Computed values

revPBE gives BaSnHfZrO6 in Fmm2, No. 42 (remark: doubtful) a hole mass (harmonic mean over directions) of 2.264 m_e.
PBEsol gives CuNi2O4 in Fd-3m, No. 227 a calculated band gap of 0.00 eV.
MEAM (force field) gives Co3Pd in Imm2 (remark: without LO-TO splitting) a top optical phonon of 327 cm-1.
rev-vdW-DF2 gives BiPbP12 in P-1, No. 2 (remark: doubtful: the cell and its end members may not have kept one structure) an energy of mixing from BiP6 and PbP6 in the C2/m structure of 0.723 meV/atom.
mBJ gives Mg2SnGeO6 in R3, No. 146 a calculated widest gap near the Fermi level of 5.055 eV and a calculated gap between filled and empty levels of 5.055 eV.
PET-OMat-S (machine-learned potential) gives a (11-20)-oriented surface of Ce2NAs in R-3m, No. 166 (t_film = 3.8 Å) a surface energy of 0.50 J/m2.
PET-OMAD-S (machine-learned potential) predicts that a (110)-oriented surface of ZrHfN2 in P4/mmm, No. 123 (t_film = 11.3 Å) has a surface energy of 1.43 J/m2.
PBE+D3 predicts that the (11-20) surface of MgZn3O4 in P3m1 (8.2 Å film) has an electron affinity of 4.30 eV.
vdW-DF gives the O_N defect in CrN in I4/mmm, No. 139 (substitution level 1/16) a net spin moment of the cell of 0.103 μB and a largest spin moment on one atom of 2.248 μB.
r2SCAN+rVV10 predicts that LaBiO2I2 in P4mm, No. 99 has a mean electron mass of 0.25 m_e.
MACE-MPA-0 (machine-learned potential) gives La10Sn6ICl in P-31m a bulk modulus of 45 GPa.
optB88-vdW predicts that Al3GaP4 in P-43m, No. 215 has a volume of 20.9 Å³/atom.
PET-OMAD-S (machine-learned potential) predicts that Cs3KCl2I2 in I4/mmm has an elastic Debye temperature of 119.7 K.
MACE-MPA-0 (machine-learned potential) gives Co6Ni2Si3Ge in Pm, No. 6 a transverse speed of sound in a polycrystal of 3.354 km/s and an elastic Debye temperature of 504.0 K.
revPBE predicts that AuCuSn8 in C222 (remark: doubtful: it includes the strain energy of another functional's geometry) has an energy of formation of 0.05 eV/atom.
r2SCAN predicts that Si substituting for B in a sheet of BN (11.1% Si) (remark: doubtful) has an electron affinity of 2.48 eV.
PBEsol gives a (001)-oriented surface of CsGaS2-mC16 in C2/c, No. 15 (t_film = 11.0 Å) (remark: doubtful: it includes the strain energy of another functional's geometry) a surface energy of 0.45 J/m2.
LDA gives the V_Zr^{×} defect in ZrBr3 in P63/mcm, No. 193 (periodic cell with 24 atoms) (remark: doubtful: the average over energy may be far from the value at the Fermi level itself, and can even change the other way) a density of states within about 0.4 eV of the Fermi level of 0.019 states/eV per atom.
HSE03 gives the Ti_Sr^{×} defect in Sr2TiSnO6 in I4/m, No. 87 (periodic cell with 30 atoms) a calculated widest gap near the Fermi level of 1.964 eV and a calculated gap between filled and empty levels of 1.964 eV.
PBE predicts that cubic BaTiO3 in Pm-3m has a volume of 13.0 Å³/atom. Experiment gives it a volume of 12.89 Å³/atom (diffraction).
PBEsol gives a (111) film of NbCd3 (about 12 Å thick, with Ag for the outermost Cd) a work function of 4.32 eV.
r2SCAN gives the Te_Cl defect in PbFCl-type SrFCl (substitution level 1/8) a calculated widest gap near the Fermi level of 4.376 eV and a calculated gap between filled and empty levels of 0.000 eV.
PBE gives CeB6 in Pm-3m, No. 221 (remark: doubtful) a density of states within about 0.4 eV of the Fermi level of 0.695 states/eV per atom and a spin polarisation near the Fermi level of 88.22 %.
PBE predicts that BaSrTi2Te6 in P-6m2, No. 187 has a volume of 31.8 Å³/atom.